Simulation summary

When Pb2TeS5 (space group C2/c) is calculated with PBEsol, the atomic volume is 24.8 Å^3/atom.

We ran PBEsol on VTaS5 (space group I4mm) and found that its density of electronic states g(E) within roughly 0.2 eV on either side of the Fermi level is 0.574 states/eV per atom.

When Au2Hf (space group I4/mmm) (at 4 GPa) is calculated with r2SCAN, the atomic volume is 17.9 Å^3/atom.

When Al2IrLi (space group Fm-3m) (on the lattice of LiIrGa2) is calculated with PBE, the softest optical mode frequency at q = 0 (negative if unstable) is 186.9 1/cm.

We ran PBEsol on Ag2Ca2CTe (space group P-6m2) and found that its atomic volume is 21.6 Å^3/atom.

When CuAl (space group P4/mmm) is calculated with PBE, the atomic volume is 13.5 Å^3/atom. In experiments on CuAl (C2/m), the volume is 14.03 Å³/atom (diffraction).

We ran r2SCAN on Zn2SSe (space group P3m1) and found that its atomic volume is 21.1 Å^3/atom.

When BiCuK2Br6 (space group Fm-3m) (at 1 GPa) is calculated with GLLB-SC, the effective mass of electrons is 0.28 m_e.

When spinel CdCr2O4 (space group Fd-3m) (no spin) is calculated with PBEsol+U (remark: doubtful: it includes the strain energy of another functional's geometry), the energy difference ΔE relative to the ferromagnetically initialised solution is 3157 meV per Cr atom.

We ran rVV10 on W6Ta (space group I4/mmm) (remark: doubtful: it includes the strain energy of another functional's geometry) and found that its formation enthalpy is -0.06 eV atom⁻¹.

When Pd2GeSi (space group P21/m) (+1.5% uniaxial strain along [010]) is calculated with PBE, the atomic volume is 15.9 Å^3/atom.

When Sn2MoTaS8 (space group Pmm2) (+1% biaxial strain in the (010) plane) is calculated with r2SCAN, the density of electronic states g(E) within roughly 0.4 eV on either side of the Fermi level is 0.331 states/eV per atom.